First-principles data

DFT (PBEsol) gives tetragonal UAsTe (space group #129) a crystal density of 10.21 g/cm^3, a mean nearest-neighbour distance of 2.968 Å, a lattice parameter a of 4.077 Å, a c of 8.617 Å and a ⟨d⟩ from the U site to its 9 NNs of 3.042 Å. Experimentally, UAsTe (P4/nmm) has a = 4.167, c = 8.764 Å (diffraction). Experimentally, UAsTe (UGeTe type, I4/mmm) has a density of 9.836 g/cm³ (X-ray diffraction).
DFT (r2SCAN) gives hexagonal CaHgGe (space group #194) a crystal density of 7.100 g/cm^3, a mean nearest-neighbour distance of 2.854 Å, a lattice parameter a of 4.531 Å, a c of 8.243 Å and a ⟨d⟩ from the Hg site to its 3 NNs of 2.616 Å.